Computed values

| Crystal | Space group | System | measured | Functional | Remark | top zone-centre optical mode [1/cm] |
|---|---|---|---|---|---|---|
| Ir2Ta | Fd-3m | - | - | SevenNet-l3i5 (machine-learned potential) | without LO-TO splitting | 286 |
| Hg2Pb4SeTe5 | P3m1 | - | - | r²SCAN | without LO-TO splitting | 138 |
| FeMnNbZr | F-43m | - | - | PET-OMat-S (machine-learned potential) | without LO-TO splitting | 231 |
| AsCaP2 | P-1 | - | - | PET-OMAD-S (machine-learned potential) | without LO-TO splitting | 441 |
| B2BaGa2O7 | R32 | - | - | MACE-MPA-0 (machine-learned potential) | without LO-TO splitting | 1206 |
| CCr6Se2 | C2/m | - | - | PET-OMat-S (machine-learned potential) | without LO-TO splitting | 698 |
| AlV2 | I4/mcm | - | - | PBEsol | without LO-TO splitting | 539 |
| Au5Mo3 | Pmm2 | - | - | PET-OMat-S (machine-learned potential) | without LO-TO splitting | 224 |
| orthoenstatite-type GeMgO3 | - | -1.5% biaxial strain in the (001) plane | unstrained GeMgO3 (Pbca): highest zone-centre phonon 903 cm⁻¹ (powder, micro-Raman spectroscopy) | PET-OMAD-S (machine-learned potential) | without LO-TO splitting | 898 |
| O6Sc2Sr3 | I4/mmm | - | - | MACE-MPA-0 (machine-learned potential) | without LO-TO splitting | 659 |
| Fe3MnSi4 | R3 | - | - | PET-OMat-S (machine-learned potential) | without LO-TO splitting | 473 |
| YFeNi4 | F-43m | - | - | PET-OMat-S (machine-learned potential) | without LO-TO splitting | 336 |